MgGeSn4O6 [P4mm, No. 99], 4.5 GPa | rev-vdW-DF2 | change in volume -10.80 %
C3Si5 [Cm, No. 8], 8 GPa | LDA | density of states within about 0.2 eV of the Fermi level 0.303 states/eV per atom
WGeSi [C2/m, No. 12] | PET-OMAD-S (machine-learned potential) | lowest optical phonon at the zone centre (negative if imaginary) 109.9 cm⁻¹
Nb2Co3Ag [R-3m] | optB88-vdW | density of states within about 0.2 eV of the Fermi level 1.748 states/eV per atom | spin polarisation near the Fermi level -20.47 % | largest spin moment on one atom 1.147 μB
Li3SnC2 [Imm2] | PBE | calculated smallest direct gap 0.828 eV
Cu3HgS4 [Pm, No. 6], 4.5 GPa | PBE | density of states within about 0.2 eV of the Fermi level 0.649 states/eV per atom
GeSi2O6 [C222, No. 21], ε_biax = +3.6% in the (100) plane, all other strains zero | rigid-ion Morse (force field) | energy relative to the unstrained cell 33.48 meV/atom | mean in-plane stress, positive in tension 9.422 GPa
cubic perovskite CdKF3 | PET-OMat-S (machine-learned potential) | volume 17.8 Å³ per atom; vs measured: CdKF3 (Pnma): volume = 16.13 Å³/atom (diffraction)